First-principles data

According to TASK, the neutral V(N) defect (site 4 of 4) in ordered Si0.5Ge1.5N2O (space group P1) (periodic cell with 30 atoms) has a computed max. energy gap near EF of 1.745 eV and a computed highest occupied to lowest unoccupied eigenvalue gap of 1.185 eV.
At the LDA level, double perovskite Sr2IrCuO6 (remark: not the ground state; doubtful: it includes the strain energy of another functional's geometry) shows a ΔHf of -2.04 eV/atom.
At the HSE06 level, a (010) slab of BeCdSe2 (space group Pna21) (d_slab = 11.9 Å) shows an average distance from each atom to its closest neighbor of 2.300 Å, a vertical distance between the film's topmost and bottommost nuclei of 10.70 Å and a minimum nearest-neighbour distance of 2.130 Å.
At the N12 level, a (001) slab of Co2Pt (space group I41/amd) (d_slab = 5.5 Å) shows a WF of 4.74 eV.
According to HSE06, Cs2K2CdP2 (space group R-3m) has an elastic stiffness c44 of 4.51 GPa, a ν_VRH of 0.312, a longitudinal acoustic velocity (polycrystalline average) of 2.809 km/s, a polycrystalline transverse sound velocity of 1.467 km/s and a θD^el of 141.3 K.
At the r2SCAN+rVV10 level, the Hg(Cu) defect (site 1 of 2) in enargite Cu3AsS4 (1/12 substitution) shows a computed max. energy gap near EF of 0.475 eV and a computed highest occupied to lowest unoccupied eigenvalue gap of 0.000 eV. Experimentally, undoped Cu3AsS4 (Pmn21) has a band gap of 1.24 eV.
According to HSE06, RbSr2BiO5 (space group Immm) has a computed max. energy gap near EF of 2.796 eV and a computed highest occupied to lowest unoccupied eigenvalue gap of 2.796 eV.
According to HLE16, Ba2LaFeO6 (space group Fm-3m) (remark: not the ground state) has a maximum local spin moment of 2.994 μB.
According to HISS, a (001) slab of La4Pd2Ag5 (space group P2/m) (d_slab = 8.9 Å) has a computed band gap Eg of 0.00 eV.
At the r2SCAN level, Sn2GeSe6 (space group C2/m) (remark: doubtful: it includes the strain energy of another functional's geometry) shows a ΔHf of -0.33 eV/atom.
At the r2SCAN+D4 level, Cs3RbBr4F4 (space group Amm2) shows a volume of 29.6 Å^3/atom.
At the r2SCAN level, a (100) slab of Ti3Ga (space group Pmmn) (d_slab = 9.2 Å) shows a surface energy γ of 2.03 J/m2.
According to HSE06, a (100) slab of Sr2CuCrO3S (space group P4/nmm) (d_slab = 5.8 Å) has a computed band gap Eg of 1.79 eV.
At the PBEsol level, the (001) surface of Lu2TiO5 (space group Cmcm) (15.4 Å film) shows an electron affinity of 1.34 eV.
At the r2SCAN+SOC level, the Ga(Ge) defect in Mg2Rh5B2Ge (space group P4/mbm) (1/4 substitution) shows an average DOS within approximately ±0.4 eV of the Fermi level of 0.222 states/eV per atom.
According to HSE06, Ru2Al3 (space group I4/mmm) has an average DOS within approximately ±0.4 eV of the Fermi level of 0.188 states/eV per atom.
According to r2SCAN, BaCa2As2O8 (space group R-3) has a unit-cell parameter a of 5.544 Å and a lattice constant c of 19.91 Å.
At the PBEsol level, the Cl(S) defect in rock-salt lutetium monosulfide (12.5% Cl substitution) shows a unit-cell parameter a of 5.326 Å, a mean distance between the dopant and its 6 nearest neighbours of 2.826 Å and a ΔV/V (per-atom volumes) of 1.134 %.
At the r2SCAN level, Cd substituting for In in RuIn2 (space group P4/mmm) (1 in 16) shows a unit-cell parameter a of 4.553 Å, a lattice constant c of 3.043 Å, a mean distance between the dopant and its 10 nearest neighbours of 2.987 Å and a ΔV/V (per-atom volumes) of -0.095 %.
At the r2SCAN+D4 level, the (110) surface of BeCu (space group Pm-3m) (3.8 Å film) shows a WF of 4.90 eV.
According to MS-PBEl, the As(S) defect (site 5 of 5) in ordered Hf0.5Zr0.5S1.25Se0.75 (space group P3m1) (1/15 substitution) has a net spin magnetization integrated over the cell of 0.997 μB and a maximum local spin moment of 0.261 μB.
According to LDA, the (10-10) surface of Pt2NiAl4 (space group R-3m) (4.8 Å film) has a WF of 4.45 eV.
According to r2SCAN+D3(BJ)-ATM+SOC, the (001) surface of PdHg (space group P213) (10.4 Å film) has a WF of 4.65 eV.
According to r2SCAN, LuAlHF5 (space group I4mm) (remark: doubtful: the cell and its end members may not have kept one structure) has a mixing energy relative to LuAlF6 and LuAlH6 in the Fm-3m structure of 3.291 meV/atom.
At the r2SCAN+D3(BJ) level, ZrVN2 (space group P3m1) shows an average DOS within approximately ±0.4 eV of the Fermi level of 0.573 states/eV per atom.
At the WC level, V substituting for W in TaWGeSi3 (space group P4mm) (1 in 4) (remark: doubtful: it includes the strain energy of another functional's geometry) shows an energy of substitution of -0.37 eV.
According to HSE06, a vanadium atom occupying a Ti lattice site in Hf2TiSiC4 (space group P3m1) (1/4 substitution) (remark: doubtful) has a net spin magnetization integrated over the cell of 1 μB.
According to PBE0-1/3, ordered PbSnSe1.5Te0.5 (space group Amm2) has a computed band gap Eg of 1.38 eV.
At the HSE06 level, the Cd(Bi) defect (3-fold site) in pilsenite (Bi4Te3) (1/16 substitution) shows a computed highest occupied to lowest unoccupied eigenvalue gap of 0.000 eV.
According to MACE-MPA-0 (machine-learned potential), Sc5SbSe4 (space group Immm) has a lowest zone-center optical phonon frequency (negative if imaginary) of 25.61 cm-1.
According to PBEsol, the (11-20) surface of InAl4P4As (space group R3m) (5.9 Å film) has a surface energy γ of 0.92 J/m2.
At the r2SCAN level, a (010) slab of TiRh2 (space group Cmmm) (d_slab = 11.8 Å) shows a surface energy γ of 2.58 J/m2.